First-principles data

According to DFT (r2SCAN), Cu_Ag (next to 12 Ag) in monoclinic ZrAg5 (C2/m, #12) (1 of 30 replaced) has a unit-cell parameter a of 9.753 Å, a lattice parameter b of 2.925 Å, a c-axis length of 8.320 Å, an avg. dopant–NN distance (12 neighbors) of 2.869 Å and a relative change in volume per atom of -0.825 %.
At the DFT (r2SCAN) level, Sn_Al in cubic MnAl12 (Im-3, #204) (1 of 24 replaced) shows a unit-cell parameter a of 7.474 Å, an avg. dopant–NN distance (11 neighbors) of 2.861 Å and a relative change in volume per atom of 2.230 %.
According to DFT (r2SCAN), In_Cd (site 1 of 2) in monoclinic Cd2HgZn2Te5 (Cm, #8) (1 of 6 replaced) has a unit-cell parameter a of 7.867 Å, a lattice parameter b of 4.538 Å, a c-axis length of 18.67 Å, an avg. dopant–NN distance (4 neighbors) of 2.886 Å and a relative change in volume per atom of 1.353 %.
At the DFT (r2SCAN) level, a sheet of ReSeTe shows a unit-cell parameter a of 6.847 Å, a lattice parameter b of 7.046 Å and a geometric thickness (center to center of the outermost atoms) of 3.755 Å.
According to DFT (r2SCAN), rhombohedral Ti5Ru2C3 (R-3m, #166) has a unit-cell parameter a of 3.010 Å and a c-axis length of 46.34 Å.
At the DFT-PBEsol level, Au4Ag4GaSn (C2) (remark: doubtful: the k-mesh, or the interpolation on it, may be too coarse) shows a unit-cell parameter a of 9.946 Å, a c-axis length of 7.331 Å and an angle between the a and c axes of the conventional cell of 112.0 deg.
According to DFT-PBEsol, Gd substituting for La (site 1 of 2) in CaLa5S8 (I-4) (1 in 10) has a unit-cell parameter a of 8.548 Å, a c-axis length of 8.595 Å, an avg. dopant–NN distance (8 neighbors) of 2.920 Å and a relative change in volume per atom of -0.914 %.
At the DFT (r2SCAN) level, Cs3LaI6 (P42/m) shows a unit-cell parameter a of 10.72 Å and a c-axis length of 8.829 Å.
Measurements on AgP2BiS6 (P-1) find a = 6.383, b = 7.144, c = 9.537 Å (single crystal, 298 K, single-crystal X-ray diffraction, on the paper's own axes). At the DFT (r2SCAN) level, AgP2BiS6 (P-1) shows a unit-cell parameter a of 6.456 Å, a lattice parameter b of 7.348 Å and a c-axis length of 9.811 Å.
According to hybrid DFT (HSE06), Pb_Na (site 1 of 2) in orthorhombic Na4TlI5 (Immm, #71) (1 of 12 replaced) has a unit-cell parameter a of 4.606 Å, a lattice parameter b of 6.706 Å, a c-axis length of 24.17 Å, an avg. dopant–NN distance (6 neighbors) of 3.430 Å and a relative change in volume per atom of 1.921 %.
At the DFT (r2SCAN) level, orthorhombic InGa4P4As (Imm2, #44) shows a unit-cell parameter a of 3.941 Å, a lattice parameter b of 3.941 Å and a c-axis length of 28.04 Å.
Experiment gives Li2TiO3 (β, C2/c) a density of 3.412 g/cm³ (ceramic, biphasic sample, nominal 50 mol% Li2TiO3 in Li4SiO4, XRD Rietveld refinement). At the DFT (r2SCAN) level, Li2TiO3 (C2/c) shows a unit-cell parameter a of 5.146 Å, a lattice parameter b of 8.572 Å, a c-axis length of 5.033 Å, a mass density of 3.539 g/cm³, an average nearest-neighbor distance of 1.983 Å and an angle between the a and c axes of the conventional cell of 111.9 deg.
At the DFT (r2SCAN) level, tetragonal Mn2Pd3 (I4/mmm, #139) (remark: not the ground state) shows a unit-cell parameter a of 3.064 Å and a c-axis length of 16.01 Å.
At the DFT-PBEsol level, tetragonal Fe5Co3 (P4/mmm, #123) shows a unit-cell parameter a of 5.611 Å and a c-axis length of 2.800 Å.
According to DFT-PBEsol, monoclinic YAsO (Cm, #8) has a unit-cell parameter a of 5.516 Å, a lattice parameter b of 14.09 Å and a c-axis length of 3.909 Å.
According to DFT (r2SCAN), Se_As (site 2 of 2) in orthorhombic In8P5As2Sb (Amm2, #38) (doped with 16.7% selenium) has a unit-cell parameter a of 8.543 Å, a lattice parameter b of 8.578 Å, a c-axis length of 12.11 Å, an avg. dopant–NN distance (4 neighbors) of 2.728 Å and a relative change in volume per atom of 0.836 %.
According to DFT (r2SCAN), tetragonal Hf3Te (I-4, #82) has a unit-cell parameter a of 11.22 Å, a c-axis length of 5.595 Å, a mass density of 12.51 g/cm³, an average nearest-neighbor distance of 2.870 Å and a smallest interatomic separation of 2.866 Å.
According to DFT (r2SCAN), tetragonal CrAl (P4/nmm, #129) has a unit-cell parameter a of 2.974 Å, a c-axis length of 5.818 Å, a mass density of 5.098 g/cm³, an average nearest-neighbor distance of 2.492 Å and a smallest interatomic separation of 2.424 Å.
In the lab, PrMo2Si2C (P4/mmm) shows a = 4.214, c = 5.409 Å (295 K, diffraction). At the DFT (r2SCAN) level, PrMo2Si2C (P4/mmm) shows a unit-cell parameter a of 4.225 Å, a c-axis length of 5.444 Å, a mass density of 6.852 g/cm³, an average nearest-neighbor distance of 2.318 Å and an average distance from Pr to its 2 nearest neighbors of 2.722 Å.
According to HSE06+D3, rhombohedral Cu2SnCl6 (R-3, #148) has a unit-cell parameter a of 6.411 Å, a c-axis length of 18.36 Å, a mass density of 3.495 g/cm³, an average nearest-neighbor distance of 2.280 Å and an average interlayer distance d of 6.120 Å.
At the DFT (r2SCAN) level, Mn substituting for Co in SrVCoP2 (I-4m2) (1 in 5) shows a unit-cell parameter a of 3.856 Å, a c-axis length of 12.17 Å, an avg. dopant–NN distance (4 neighbors) of 2.373 Å and a relative change in volume per atom of 1.283 %.
At the DFT (r2SCAN) level, Mg_Ir in trigonal IrGe4 (P3121, #152) (1 of 6 replaced) shows a unit-cell parameter a of 6.263 Å, a c-axis length of 7.967 Å, an avg. dopant–NN distance (8 neighbors) of 2.760 Å and a relative change in volume per atom of 2.702 %.
According to hybrid DFT (HSE06), orthorhombic strontium selenite (SrSeO3) (Pnma, #62) has a unit-cell parameter a of 12.62 Å, a lattice parameter b of 5.513 Å and a c-axis length of 4.462 Å.
According to DFT (r2SCAN), Sr2AgGa3Ge4 (C222) (remark: doubtful: the k-mesh, or the interpolation on it, may be too coarse) has a unit-cell parameter a of 6.474 Å and a lattice parameter b of 6.577 Å.
According to DFT (r2SCAN), P_Si in cubic LiScNiSi (F-43m, #216) (1 of 8 replaced) has a unit-cell parameter a of 5.933 Å, an avg. dopant–NN distance (8 neighbors) of 2.569 Å and a relative change in volume per atom of -0.258 %.
According to DFT (r2SCAN), orthorhombic Ga5N2P2As (Imm2, #44) has a unit-cell parameter a of 3.648 Å, a lattice parameter b of 3.649 Å and a c-axis length of 24.96 Å.
According to DFT (r2SCAN), Ta2MoPt5 (Cmmm) has a unit-cell parameter a of 7.855 Å, a lattice parameter b of 8.134 Å, a c-axis length of 3.913 Å, a mass density of 19.04 g/cm³, an average nearest-neighbor distance of 2.763 Å and an average distance from Mo to its 12 nearest neighbors of 2.787 Å.
According to DFT (r2SCAN), a vanadium substitutional on Mo in monoclinic zirconium molybdate (ZrMo2O8) (C2/c, #15) (1 of 8 replaced) has a unit-cell parameter a of 11.42 Å, a lattice parameter b of 7.924 Å, a c-axis length of 7.511 Å, an avg. dopant–NN distance (5 neighbors) of 1.826 Å and a relative change in volume per atom of -0.016 %.
According to DFT (r2SCAN), hexagonal YNi2In (P63/mmc, #194) has a unit-cell parameter a of 4.366 Å, a c-axis length of 8.537 Å, a mass density of 7.568 g/cm³, an average nearest-neighbor distance of 2.662 Å and a smallest interatomic separation of 2.611 Å.
According to DFT (r2SCAN), hexagonal lanthanum platinum bismuthide (LaPtBi) (P63mc, #186) has a unit-cell parameter a of 4.712 Å, a c-axis length of 8.298 Å, a mass density of 11.30 g/cm³, an average nearest-neighbor distance of 2.905 Å and a smallest interatomic separation of 2.782 Å.
According to DFT (r2SCAN), Ta_Nb in tetragonal Ba3Nb2S7 (I4/mmm, #139) (1 of 4 replaced) has a unit-cell parameter a of 4.840 Å, a c-axis length of 25.52 Å, an avg. dopant–NN distance (6 neighbors) of 2.431 Å and a relative change in volume per atom of -0.175 %.
At the DFT (r2SCAN) level, Tl_In in monoclinic InGaAlSb3 (P2, #3) (1 of 4 replaced) shows a unit-cell parameter a of 6.299 Å, a lattice parameter b of 6.320 Å, a c-axis length of 9.912 Å, an avg. dopant–NN distance (4 neighbors) of 2.847 Å and a relative change in volume per atom of 0.441 %.